{"formula": "rhombohedral NaLuS₂", "sg": "No. 166", "xc": "PBEsol", "volume [Å³ per atom]": 21, "lab value": "volume = 21.49 Å³/atom (293 K, diffraction)"}
{"formula": "zincblende BP", "xc": "vdW-DF-cx", "volume [Å³ per atom]": 12, "lab value": "volume = 11.77 Å³/atom (diffraction)"}